DFT results

β-trisilicon tetranitride, under 15 GPa by r2SCAN -> volume per atom 9.9 Å^3/atom; vs expt.: Si3N4 (P63/m) at ambient pressure: volume 10.42 Å³/atom (diffraction)
NbW3Se8 in P-6m2 by GFN1-xTB (tight binding) -> volume per atom 18.6 Å^3/atom